crystal  space group  case  functional  remark  result  measured
Ti₃ZrSi₈  Amm2  neutral Si vacancy (V_{Si}) (next to 6 Si, 4 Ti and 2 Zr), 36-atom supercell, referenced to the pure elements  PBEsol  -  defect formation energy 1.33 eV  -
ZrHfS₃Se  P3m1  P atom occupying a S lattice site (P_{S}) (site 1 of 3), 1/12 substitution  PBE+D3(BJ)  -  energy of substitution 2.63 eV  -
fluorite-type Al2Cu  Fm-3m  neutral Al vacancy, 24-atom cell  SCAN  -  DOS within ~0.4 eV of EF 0.323 states/eV per atom  -
alpha-quartz SiO2  P3221  (0001) surface, 5.4 Å film  HSE06@PBE  -  valence band maximum below the vacuum level 9.63 eV  SiO2 (amorphous): ionisation energy = 9.4 eV
Nb₅TaAs₆  P6̄m2  neutral As vacancy (V_{As}) (site 3 of 3), 36-atom supercell, referenced to the pure elements  SevenNet-l3i5 (machine-learned potential)  -  defect formation energy 3.30 eV  -
GeSb2S4  R3m  -  rev-vdW-DF2  -  calculated widest gap in the density of states around EF 0.207 eV; calculated HOMO-LUMO energy gap ΔEHL 0.207 eV  -
GaInPAs  R3m  (112̄0) slab, 12.4 Å thick film  PBE+D3(BJ)  -  valence band maximum below the vacuum level 5.06 eV  -
Co₃ScB₂  P6/mmm  C atom occupying a B lattice site (C_{B}), 25% C doping  PBE  -  DOS within ~0.4 eV of EF 0.515 states/eV per atom  -
InAl2GaAsPSb2  Cm  -  SevenNet-l3i5 (machine-learned potential)  -  isotropic shear modulus μ (Hill approximation) 24.60 GPa; VRH-averaged elastic modulus E 64.13 GPa; highest Gamma-point phonon wavenumber of the calculated cell 346.4 cm^-1; mixing energy relative to InGa₃AsPSb₂ and InAl₃AsPSb₂ in the Cm structure 1.946 meV atom⁻¹  -
Zn₃CdSeSTe₂  Cm  -  PBE  -  calculated Eg 0.66 eV  -
Na2Au2PbGe  Cm  neutral Na vacancy (site 2 of 2), 24-atom cell  PBE  -  average outward breathing displacement of the defect's nearest neighbours -0.024 Å; maximum host-atom displacement 0.150 Å  -
In₃ScO₆  R3  Ca atom occupying a Sc lattice site (Ca_{Sc}), 1/4 substitution  LDA  -  total magnetization of the cell 0.975 μB; maximum local spin moment 0.080 μB  -
CsKPtCl3Br3  R3m  (11-20) surface, 15.0 Å film  r2SCAN+D3(BJ)-ATM  -  electron affinity (EA) 5.05 eV  -
PdSeS  Pca2₁  (100) slab, 8.8 Å thick film  PET-MAD-S 1.6 (machine-learned potential)  -  surface energy 0.68 J/m2  -
rutile-type IrO₂  -  -  PBE  -  length of lattice vector a 4.540 Å; length of lattice vector c 3.189 Å; density ρ 11.33 g/cm³; mean nearest-neighbour distance 1.981 Å; minimum distance between any two atoms 1.981 Å  a = 4.49, c = 3.14 Å (rutile), density = 11.7 g/cm³ (tetragonal, 298 K)
Sc2Ge2S5  P-3m1  -  LDA  -  hole effective mass (harmonic mean over directions) 0.604 m_0; isotropic shear modulus μ (Hill approximation) 30.69 GPa; VRH-averaged elastic modulus E 77.51 GPa; single-crystal elastic constant C11 129.0 GPa; single-crystal elastic constant C12 34.82 GPa  -
WV₂C₃  P6̄2c  (101̄0) slab, 4.3 Å thick film  PBEsol  -  mean nearest-neighbour distance 1.982 Å; slab thickness d between the centres of the outermost atoms 2.625 Å; minimum distance between any two atoms 1.926 Å  -
Zr3SnSi4S2O14  Pm  -  MACE-MPA-0 (machine-learned potential)  -  cell volume per atom 12.9 Å³ per atom  -
MoWSeTe₃  P3m1  neutral Mo vacancy (V_{Mo}), 24-atom host supercell  rev-vdW-DF2  doubtful: the moment doesn't fit the electron count, so bands are partly filled on this k-mesh  total magnetization of the cell 1.12 μB; maximum local spin moment 0.182 μB  -
AlGaTi₂  Cmmm  neutral Ga vacancy (V_{Ga}), 32-atom host supercell  r2SCAN  -  DOS within ~0.4 eV of EF 0.784 states/eV per atom  -
ZnSiN₂  R3̄m  (112̄0) slab, 4.3 Å thick film  MACE-MPA-0 (machine-learned potential)  -  surface energy 1.82 J/m2  -
Ti2GeSi3  C2  -  PBEsol  -  cell volume per atom 14.2 Å³ per atom  -
B1 PbSe  -  (001) slab, 12.4 Å thick film  SCAN  -  surface energy 0.22 J/m2  -
NiAs-type CrTe  P63/mmc  (11-20) surface, 6.0 Å film  PBEsol  -  surface energy 0.71 J/m2  -
MoW₂S₄Se₂  Cm  2D sheet, 2-layer  r2SCAN+D3(BJ)  doubtful  valence band maximum below the vacuum level 5.43 eV  -
CrCuS₂  R3m  Ni atom occupying a Cr lattice site (Ni_{Cr}), 1/7 substitution  LDA  doubtful: the moment doesn't fit the electron count, so bands are partly filled on this k-mesh  total magnetization of the cell 18.39 μB; maximum local spin moment 2.753 μB  -
Ga₃ScC₃  P6₃/mmc  neutral Ga vacancy (V_{Ga}) (4-fold site), 56-atom supercell, referenced to the pure elements  r2SCAN  doubtful  defect formation energy 3.41 eV  -
RuO₂  -  (100) surface slab, thickness ~9 Å, Se replacing the outermost O atoms  r2SCAN+rVV10  -  DOS within ~0.2 eV of EF 0.537 states/eV per atom  -
hexagonal InGaO3  P63/mmc  (10-10) surface, 11.4 Å film  SevenNet-0 (machine-learned potential)  -  surface energy 0.81 J/m2  -
Nb₃Ta₂N₅  Amm2  (010) slab, 14.8 Å thick film  PBE  -  mean nearest-neighbour distance 2.185 Å; slab thickness d between the centres of the outermost atoms 13.11 Å; minimum distance between any two atoms 2.053 Å  -
orthorhombic PdS₂  -  -  PBEsol  -  length of lattice vector a 5.453 Å; unit cell dimension b 5.531 Å; length of lattice vector c 7.487 Å; density ρ 5.016 g/cm³; mean nearest-neighbour distance 2.168 Å; minimum distance between any two atoms 2.097 Å  a = 5.46, b = 5.541, c = 7.531 Å (diffraction, on the paper's own axes), density = 4.91 g/cm³
Mo₄S₅Se₃  P3m1  Ta atom occupying a Mo lattice site (Ta_{Mo}) (site 3 of 4), 1/12 substitution  LDA  doubtful: it includes the strain energy of another functional's geometry  energy of substitution -0.63 eV  -